Computed values

## Ba2ScO3F (space group P4/nmm, tetragonal), -0.8% uniaxial strain along [001]
HSEsol results
volume: 16.1 Å³ per atom

## K2ZrRuO6 (space group Amm2, orthorhombic)
MACE-MPA-0 (machine-learned potential) results
volume: 16.5 Å³ per atom

## LaNi2Ga (space group P6_3/mmc, hexagonal)
r²SCAN-L results
volume: 18.3 Å³ per atom

## Nb8Ag (space group I4/mmm), +1% biaxial strain in the (001) plane
PET-OMat-S (machine-learned potential) results
volume: 18.5 Å³ per atom

## Ga2SbS4 (space group I4/m, tetragonal), +0.8% biaxial strain in the (001) plane
GGA-PBEsol results
volume: 22.8 Å³ per atom

## zinc oxide (space group P3m1, trigonal)
GGA-PBEsol results
volume: 11.8 Å³ per atom
experiment: ZnO (P63mc): volume 11.90 Å³/atom (293 K, diffraction)

## CdHg5S2Se4 (space group P1, triclinic)
Stillinger-Weber (force field) results
volume: 27.0 Å³ per atom

## MoRhPt2Al4 (space group P4mm, tetragonal)
r²SCAN results
volume: 14.2 Å³ per atom

## NaCu2 (space group Fd-3m, cubic)
HISS results
volume: 16.2 Å³ per atom

## AuSn (space group Fddd, orthorhombic)
PET-MAD-S 1.6 (machine-learned potential) results
volume: 22.7 Å³ per atom
experiment: AuSn (P63/mmc): volume 22.35 Å³/atom (diffraction)

## BaSiF6 (space group R-3m)
r²SCAN results
volume: 13.1 Å³ per atom
experiment: volume 13.08 Å³/atom (diffraction)

## Ra3CaO4 (space group Cmmm, orthorhombic)
r²SCAN results
volume: 21.1 Å³ per atom